First-principles data

1. Ca2AsBr (R-3m): PBEsol (remark: without LO-TO splitting) ω_max(Γ) 235 cm⁻¹
2. diamond cubic Si (Fd-3m): vdW-DF-cx mean atomic volume 21 Å³/atom; vs lab value: volume = 20.02 Å³/atom (diffraction)
3. NaNCO (R3m): SCAN CBM effective mass 0.62 m₀
4. face-centered cubic Au, at 6 GPa: PBEsol mean atomic volume 16 Å³/atom; vs lab value: Au (Fm-3m) at ambient pressure: volume = 16.96 Å³/atom (diffraction)